First-principles data

According to DFT-HSE06, orthorhombic Tb3OsO7 [Cmcm] (remark: 4f levels left out) has a calculated bandgap energy of 2.5 eV. Experimentally, Li6PS5I (F-43m) has a band gap of 3.91 eV (powder, UV-vis diffuse reflectance). At the DFT-HSE06 level, low-temperature argyrodite Li6PS5I shows a calculated bandgap energy of 3.4 eV.